Computed values

r2SCAN gives intermetallic Hf2ZrRh in P4/mmm ([110] axis strained uniaxially by -0.8%) an a-axis lattice constant of 3.272 Å, a unit-cell parameter c of 7.370 Å, a D_calc of 11.60 g/cm^3, a mean distance to the closest neighbouring atom of 2.878 Å, a minimum first-shell coordination distance d_min of Zr of 3.103 Å and a maximum first-shell Zr–neighbour separation r_max of 3.685 Å. r2SCAN gives Cs2TeCl4I2 in I4/mmm (pressure: 4.5 GPa) an a-axis lattice constant of 7.546 Å, a unit-cell parameter c of 9.782 Å, a D_calc of 4.705 g/cm^3, a mean distance to the closest neighbouring atom of 2.846 Å, a minimum first-shell coordination distance d_min of I of 2.868 Å and a maximum first-shell I–neighbour separation r_max of 2.868 Å. r2SCAN predicts that CaPdAlSi2 (calcium palladium aluminum silicide) in I-4m2 has an a-axis lattice constant of 4.082 Å, a unit-cell parameter c of 10.53 Å, a D_calc of 4.347 g/cm^3, a mean distance to the closest neighbouring atom of 2.566 Å, a minimum first-shell coordination distance d_min of Ca of 3.116 Å and a maximum first-shell Ca–neighbour separation r_max of 3.331 Å. HSE06 gives GaAl3BAs5 in R3m ((0001) biaxial strain, ε = -0.75%) an a-axis lattice constant of 3.869 Å, a unit-cell parameter c of 48.24 Å, a D_calc of 4.270 g/cm^3, a mean distance to the closest neighbouring atom of 2.329 Å, a minimum first-shell coordination distance d_min of Ga of 2.403 Å and a maximum first-shell Ga–neighbour separation r_max of 2.442 Å. HSE06 gives Zn4S3Te in R3m ([0001] axis strained uniaxially by -4.5%) an a-axis lattice constant of 4.010 Å, a unit-cell parameter c of 37.17 Å, a D_calc of 4.670 g/cm^3, a mean distance to the closest neighbouring atom of 2.347 Å, a minimum first-shell coordination distance d_min of S of 2.293 Å and a maximum first-shell S–neighbour separation r_max of 2.396 Å. HSE06 predicts that CaO2 in Pna21 has an a-axis lattice constant of 7.078 Å, a unit cell dimension b of 3.591 Å, a unit-cell parameter c of 5.895 Å, a D_calc of 3.195 g/cm^3 and a mean distance to the closest neighbouring atom of 1.768 Å. As measured, it has a = 7.103, b = 3.594, c = 5.926 Å (synchrotron powder X-ray diffraction, on the paper's own axes). As measured, CaO2 (I4/mmm) has a density of 3.23 g/cm³. r2SCAN predicts that Ba2CN2BrI in Cm (pressure: 1.5 GPa) has an a-axis lattice constant of 10.57 Å, a unit cell dimension b of 4.690 Å, a unit-cell parameter c of 7.785 Å, a D_calc of 4.512 g/cm^3, a mean distance to the closest neighbouring atom of 2.272 Å and a minimum first-shell coordination distance d_min of Br of 3.320 Å. r2SCAN predicts that intermetallic V2Ni2PtPd in Pmm2 ((100) biaxial strain, ε = -1.5%) has an a-axis lattice constant of 2.707 Å, a unit cell dimension b of 3.533 Å, a unit-cell parameter c of 7.880 Å, a D_calc of 11.47 g/cm^3, a mean distance to the closest neighbouring atom of 2.545 Å and a minimum first-shell coordination distance d_min of Pd of 2.563 Å. r2SCAN predicts that TiCo2Ge in I4/mmm has an a-axis lattice constant of 4.105 Å, a unit-cell parameter c of 5.801 Å, a D_calc of 8.099 g/cm^3, a mean distance to the closest neighbouring atom of 2.513 Å and a mean Ti–neighbor distance (8 nearest neighbors) of 2.513 Å. r2SCAN gives ThCr2Si2-type SrCo2Si2 in I4/mmm (-1% biaxial strain in the (001) plane) an a-axis lattice constant of 3.865 Å, a unit-cell parameter c of 11.02 Å, a D_calc of 5.282 g/cm^3, a mean distance to the closest neighbouring atom of 2.421 Å, a minimum first-shell coordination distance d_min of Sr of 3.189 Å and a maximum first-shell Sr–neighbour separation r_max of 3.364 Å. When unstrained SrCo2Si2 (I4/mmm) is measured, a = 3.974 Å (powder X-ray diffraction). r²SCAN+D3(BJ) predicts that Hf2NbSe2Te4 in P3m1 (+1% uniaxial strain along [11-20]) has an a-axis lattice constant of 3.796 Å, a unit-cell parameter c of 19.82 Å, a D_calc of 7.464 g/cm^3, a mean distance to the closest neighbouring atom of 2.779 Å, a minimum first-shell coordination distance d_min of Se of 2.675 Å and a maximum first-shell Se–neighbour separation r_max of 2.685 Å. r²SCAN+D3(BJ) predicts that Cu2VTeS3 in Cm (+1.5% biaxial strain in the (001) plane) has an a-axis lattice constant of 7.648 Å, a unit cell dimension b of 7.967 Å, a unit-cell parameter c of 5.083 Å, a D_calc of 4.321 g/cm^3, a mean distance to the closest neighbouring atom of 2.247 Å and a minimum first-shell coordination distance d_min of Te of 2.546 Å. r2SCAN gives NiSi (nickel silicide) in P4/nmm an a-axis lattice constant of 3.121 Å, a unit-cell parameter c of 4.663 Å, a D_calc of 6.343 g/cm^3 and a mean distance to the closest neighbouring atom of 2.329 Å. Experimentally, NiSi (B31 (MnP type), Pnma) has a density of 5.86 g/cm³. r2SCAN predicts that La3AlC in Pm-3m has an a-axis lattice constant of 5.219 Å, a D_calc of 5.324 g/cm^3, a mean distance to the closest neighbouring atom of 2.826 Å and a mean Al–neighbor distance (12 nearest neighbors) of 3.690 Å. r2SCAN gives TaCrC (tantalum chromium carbide) in P3m1 ((11-20) biaxial strain, ε = +0.75%) an a-axis lattice constant of 3.014 Å, a unit-cell parameter c of 4.568 Å, a D_calc of 11.38 g/cm^3, a mean distance to the closest neighbouring atom of 2.045 Å, a minimum first-shell coordination distance d_min of Cr of 1.984 Å and a maximum first-shell Cr–neighbour separation r_max of 1.999 Å. r²SCAN+rVV10 gives MoBr6 (molybdenum bromide) in R-3 (pressure: 8 GPa) an a-axis lattice constant of 5.888 Å, a unit-cell parameter c of 16.21 Å, a D_calc of 5.888 g/cm^3, a mean distance to the closest neighbouring atom of 2.427 Å, a minimum first-shell coordination distance d_min of Mo of 2.427 Å and a maximum first-shell Mo–neighbour separation r_max of 2.427 Å.